DFT results

Calculations on GaBNP [P3m1] (-1.2% biaxial strain in the (0001) plane) with DFT-PBEsol yield a unit-cell parameter a of 3.140 Å, a c of 5.365 Å, a ρ_calc of 4.548 g cm⁻³, a mean nearest-neighbor separation of 1.764 Å, a distance from nitrogen to the closest atom in its first coordination shell of 1.575 Å and a longest N bond length in the first coordination shell of 1.575 Å. Calculations on tetragonal CuAuHgSiSe4 [I-4, No. 82] with hybrid DFT (HSE06) yield an average volume per atom of 24.0 Å³/atom. Calculations on MgZnSi2As4 [I-4] with hybrid DFT (HSE06) yield a calculated electronic band gap of 1.81 eV. Calculations on hexagonal CsLiTe [P-6m2, No. 187] with DFT-PBEsol (remark: doubtful) yield a signed birefringence (nε − nω) of 0.035. Calculations on In3GaTeSeS2 [Pm] with DFT-PBEsol (remark: doubtful: it relaxed to a cell whose proportions differ from the given one's by over 8%) yield a conduction-band effective mass of 0.32 m_e. Calculations on TaReS3Se [P3m1] with HISS+SOC yield a N(E) within ~0.2 eV of EF of 0.430 states/eV per atom. With mBEEF, we obtain for CaPb2SnTe4 [P4/mmm] a conduction-band effective mass of 0.16 m_e. With DFT (r2SCAN), we obtain for ZnGaAsO [Pca21] a harmonic average of the effective mass of holes over crystal directions of 1.161 m_e. With DFT-PBEsol, we obtain for tetragonal Ba2FeO2F2 [I4/mmm, No. 139] (on the lattice of Sr2FeO2F2) (remark: without LO-TO splitting) a highest phonon wavenumber at q = 0 (without LO–TO splitting) of 468 cm^-1. Calculations on FeCuB2 [Imm2] with DFT (r2SCAN) yield a N(E) within ~0.2 eV of EF of 0.448 states/eV per atom, a Fermi-surface average of vF of 3.786 10⁵ m/s, an arithmetic mean of the Voigt and Reuss shear moduli of 66.32 GPa, a Young's modulus E in the Hill approximation of 180.1 GPa, a Hill-averaged Poisson ratio of 0.358 and a longitudinal sound velocity vl (polycrystalline) of 6.806 km/s. Calculations on LaScC [Pmmn] with DFT (r2SCAN) yield a ΔHf of -0.45 eV atom⁻¹. With DFT (r2SCAN), we obtain for LaNbAl4 [F-43m] a softest optical mode frequency at q = 0 (negative if unstable) of 90.60 cm^-1. With PET-OMAD-S (machine-learned potential), we obtain for Sn3CSi2 [Imm2] a ΔHf of 0.42 eV atom⁻¹. With hybrid DFT (HSE06), we obtain for monoclinic Ga3AlSbN3 [Pm, No. 6] a N(E) within ~0.2 eV of EF of 0.138 states/eV per atom. Calculations on tetragonal TaIr2Cu [P4/mmm, No. 123] (on the lattice of TaCo2Cu) with DFT (r2SCAN) yield a ρ(300 K) of 5.9 μΩ-cm. With DFT (r2SCAN), we obtain for rhombohedral YSc2In2N5 [R-3m, No. 166] (-2.25% biaxial strain in the (0001) plane) a calculated electronic band gap of 1.53 eV. Calculations on tetragonal Hf8Co2MgAg [I4/mmm, No. 139] with optPBE-vdW yield a net magnetic moment μ of 0.07 Bohr magnetons per atom. With DFT-PBEsol, we obtain for A15 Nb3Sn (+1% uniaxial strain along [111]) an average volume per atom of 18.2 Å³/atom. When unstrained Nb3Sn (Pm-3n) is measured, the volume is 18.49 Å³/atom (diffraction). With DFT-PBEsol, we obtain for monoclinic Y3Zr3SbAs5 [Cm, No. 8] a ΔHf of -1.29 eV atom⁻¹. Calculations on rhombohedral Ca4TeSe3 [R-3m, No. 166] (on the lattice of Sr4TeSe3) with RS-DDH+SOC yield a calculated direct gap Eg,dir of 2.847 eV. With hybrid DFT (HSE06), we obtain for tetragonal In2AlGaS4 [I-42m, No. 121] (on the lattice of In2AlGaSe4) (remark: without LO-TO splitting) a highest phonon wavenumber at q = 0 (without LO–TO splitting) of 458 cm^-1. With vdW-DF, we obtain for MgCuSn [F-43m] a calculated electronic band gap of 0.00 eV. With DFT-PBEsol, we obtain for orthorhombic Sc2TiO5 [Cmcm, No. 63] a static k value of 22.1. With DFT-PBEsol, we obtain for Sc4La3BiO12 [P1] (+1% biaxial strain in the (001) plane) a static k value of 38.5.